1. K2Cu2(SeO3)3 (P21/c): r2SCAN+U shear modulus of elasticity 28 GPa, Young's modulus E 73 GPa
2. IrOsW₂ (Pmm2, #25): r2SCAN meta-GGA bulk modulus B 359 GPa
3. zinc-blende GaN (F-43m): r2SCAN meta-GGA formation enthalpy -0.62 eV/atom [measured: GaN (P63mc): formation enthalpy = -100 kJ/mol]
4. (112̄)-oriented LiNa₅B₆O₁₂ surface (C2, #5): r2SCAN meta-GGA surface energy per unit area 0.32 J m-2
5. BeO (P63mc), temperature: 300, grain: 20: r2SCAN meta-GGA maximum directional lattice thermal conductivity at room temperature from the Boltzmann transport equation with r2SCAN 340.43 W m⁻¹ K⁻¹, isotope-pure κph at room temperature, averaged over directions (BTE, r2SCAN) 318.98 W m⁻¹ K⁻¹, four-phonon contribution to the total scattering rate of heat-carrying phonons at room temperature (BTE, r2SCAN) 4.6 %, phonon mean-free-path at a normalised accumulated thermal conductivity of 0.5 at room temperature (Peierls–Boltzmann equation, r²SCAN) 95.4 nm, κL along a at room temperature (BTE, r2SCAN) 340.43 W m⁻¹ K⁻¹, κL along b at room temperature (r2SCAN, phonon BTE) 340.43 W m⁻¹ K⁻¹ [measured: BeO (bromellite, P63mc): thermal conductivity = 370 W/(m K) (in the basal plane)]
6. Te₃S (P3₁21, #152), temperature: 600, bands: hse06, carriers: electrons, doping: 19: r2SCAN's bands fitted to HSE06's (with spin-orbit coupling) energy gap Eg of the band structure used, at the HSE06+SOC level 0.99 eV
7. Ir₂CrO₆ (P4₂/mnm, #136): r2SCAN+U mass density 9.49 g/cm³, ΔE vs. competing phases -10 meV per atom, electronic density of states at the Fermi level N(EF) 0.24 per eV per atom
8. ZnTi₂N MAX phase: r2SCAN meta-GGA shear modulus of elasticity 103 GPa, Young's modulus E 253 GPa
9. fluorite-type Al₂Cu: DFT (PBEsol) shear modulus of elasticity 60 GPa, Young's modulus E 152 GPa [measured: Al2Cu (I4/mcm): shear modulus = 41.4 GPa (4.2 K, ultrasonic pulse-echo); Al2Cu (body-centred tetragonal, I4/mcm): Young's modulus = 105 GPa]
10. CuGaC₄N₄ (P4̄3m, #215): r2SCAN+D4 bulk modulus B 68 GPa
11. Zn₂Si₂AsP₃ (C2, #5): r2SCAN meta-GGA volume per atom 19.5 A^3/atom
12. La3AgIn2Se8 (I-42d): r2SCANh calculated minimum direct band gap 2.82 eV, mass density 5.83 g/cm³, ΔE vs. competing phases 46 meV per atom
13. Si₂O₇B₂ (P321, #150): r2SCAN, static, by perturbation theory maximum static SHG coefficient for parallel polarizations 0.95 pm/V, static powder d_eff 0.65 pm/V
14. (210)-oriented cubic GeTe surface: r2SCAN meta-GGA (remark: perhaps lowered by a distortion) surface energy per unit area 0.23 J m-2
15. Cr₂SiO₅ (P1̄, #2), temperature: 600: Boltzmann equation in the hybrid HSE06 avg. phonon linewidth/frequency (600 K, BTE, HSE06) 1.47 %, off-diagonal fraction κOD/κL at 600 K from phonon Boltzmann transport at the HSE06 level 5.33 %
16. Be₂ZnMgS₄ (I4̄, #82): r2SCAN+rVV10 mass density 2.83 g/cm³, ΔE vs. competing phases 49 meV per atom, cohesive energy (E_coh) 4.18 eV/atom
17. PoCO3 (R3m): HSE06 hybrid DFT calculated bandgap energy 1.37 eV
18. SnBaGe (Pnma, #62): r2SCAN meta-GGA formation enthalpy -0.62 eV/atom
19. MgZrO3 (R-3), temperature: 300: Boltzmann equation in PET-MAD, on a structure that the potential relaxed and DFT didn't average κL at room temperature (MLIP, BTE) 8.68 W m⁻¹ K⁻¹, phonon thermal conductivity in the direction of highest conductivity at room temperature from Boltzmann transport calculations with an ML potential 8.85 W m⁻¹ K⁻¹, smallest eigenvalue of κ_lat (ML potential, phonon BTE, T = 300 K) 8.59 W m⁻¹ K⁻¹, lattice thermal conductivity anisotropy ratio κ_max/κ_min at room temperature (BTE, machine-learned potential) 1.03, average isotopically pure lattice thermal conductivity at room temperature (BTE, machine-learning potential) 8.81 W m⁻¹ K⁻¹, MLIP-BTE average phonon linewidth normalized by frequency at room temperature 1.91 %
20. Hf2ONCl2 (R3m): r2SCAN meta-GGA mass density 7.18 g/cm³, ΔE vs. competing phases 110 meV per atom, cohesive energy (E_coh) 6.19 eV/atom, electronic density of states at the Fermi level N(EF) 0.19 per eV per atom
21. Tl2GeS4 (P21/c): r2SCAN+rVV10 maximum acousto-optical figure of merit n⁶p²/(ρv³) for longitudinal sound waves 625.59 10⁻¹⁵ s³/kg, Brillouin figure (n⁷p²/ρv)_max 4009.8 10⁻⁹ m² s/kg, pressure coefficient of the mean refractive index 107.75 10⁻³ per GPa, largest stress-optical coefficient 78.1 per TPa
22. TaOF₃ (I4/m, #87): r2SCAN+rVV10 shear modulus of elasticity 41 GPa, Young's modulus E 95 GPa
23. (211̄)-oriented HfTe₂O₆ surface (C2/m, #12): r2SCAN meta-GGA (remark: perhaps lowered by a distortion) surface energy per unit area 0.19 J m-2
24. Na2Mg3F8 (C2/m), (100) surface: r2SCAN+rVV10 surface energy per unit area 0.44 J m-2